Computed values

Ag2InSb (space group P4/mmm, #123)
functional: r2SCAN
remark: doubtful: it includes the strain energy of another functional's geometry
formation energy: 0.12 eV per atom

AlB2-type molybdenum diboride
functional: PBEsol
formation energy: -0.34 eV per atom
experimental value: formation enthalpy -96.2 kJ/mol, or -0.332 eV/atom (hexagonal, 298 K)

WTiP2Cl2 (space group P-6m2)
functional: LDA
remark: doubtful: it includes the strain energy of another functional's geometry
formation energy: -0.23 eV per atom

zinc silicon nitride (space group R3m, #160)
functional: PBE+D3(BJ)
remark: doubtful: it includes the strain energy of another functional's geometry
formation energy: -0.56 eV per atom

LaScO3 (space group P3m1)
functional: PW91
remark: doubtful: it includes the strain energy of another functional's geometry
formation energy: -3.34 eV per atom

monoclinic potassium hexabromostannate(IV)
functional: PW91
remark: doubtful: it includes the strain energy of another functional's geometry
formation energy: -1.31 eV per atom
experimental value: formation enthalpy -1214 kJ/mol (at 298 K, by solution calorimetry)

TiWSi4 (space group Amm2)
functional: SCAN
formation energy: -0.14 eV per atom

SmAuSn (space group P6_3mc, #186)
functional: PBEsol
formation energy: -0.79 eV per atom

MgCu2O3 (space group Cmc2_1, #36)
functional: PBE
formation energy: -1.12 eV per atom

Pb2CuO3 (space group Immm, #71)
functional: WC
remark: doubtful: it includes the strain energy of another functional's geometry
formation energy: -0.81 eV per atom

GaSnTe2 (space group P4/mmm, #123)
functional: LAK
formation energy: -0.09 eV per atom

Nb3WCo12 (space group P4/mmm, #123)
functional: r2SCAN
remark: doubtful: it includes the strain energy of another functional's geometry
formation energy: 0.03 eV per atom